Calculated properties

compound  symmetry  case  experiment  method  remark  result
trigonal HfSi2C3  P3m1, no. 156  -  -  PET-OMAD-S (machine-learned potential)  doubtful: it includes the strain energy of another functional's geometry  E_f 0.38 eV atom⁻¹
rhombohedral W4CoAg  R-3m, no. 166  -  -  EAM (force field)  doubtful: it relaxed to a cell whose proportions differ from the given one's by over 8%; without LO-TO splitting  ω_max(Γ) 353 1/cm
tetragonal Mg2ZnTe3  I-4m2, no. 119  -  -  DFT-PBEsol  -  average volume per atom 31.5 Å³/atom
rhombohedral In2GaAl2Sb5  R3m, no. 160  [1-100] axis strained uniaxially by +0.5%  -  DFT-PBE  -  mean transverse normal strain -0.138 %
trigonal Mg2ZnO3  P-3m1, no. 164  [0001] axis strained uniaxially by -3.6%  -  RPBE+D4  -  lowest zone-center optical phonon frequency (negative if imaginary) 149.3 1/cm; average high-frequency dielectric constant 3.722; n∞ (orientational average) 1.929; birefringence (ne − no) -0.039
orthorhombic MoWO5  Amm2, no. 38  -  -  SevenNet-l3i5 (machine-learned potential)  -  average volume per atom 14.2 Å³/atom
MnFePtNi9  P3m1  -  -  DFT-PBEsol  doubtful: it includes the strain energy of another functional's geometry  E_f -0.05 eV atom⁻¹
trigonal InGaAl2N4  P3m1, no. 156  ε = +1% along [1-100], all other strain components zero  -  DFT (LDA)  -  calculated minimum direct energy gap 1.377 eV
trigonal HgZn5STe5  P3m1, no. 156  -  -  HSEsol  -  calculated VBM–CBM gap 0.59 eV
hexagonal ZnTe  P63mc, no. 186  -  ZnTe (F-43m): volume = 28.22 Å³/atom (diffraction)  PET-OMAD-S (machine-learned potential)  -  average volume per atom 28.0 Å³/atom
Li2NbBiO6  R3  -2.4% uniaxial strain along [1-100]  -  DFT-PBEsol  -  average volume per atom 11.7 Å³/atom
hexagonal WO3  P6/mmm, no. 191  -  WO3 (P21/c): smallest direct gap = 3.5 eV (direct optical gap, photoelectrochemical)  DFT-r2SCAN  -  calculated minimum direct energy gap 1.762 eV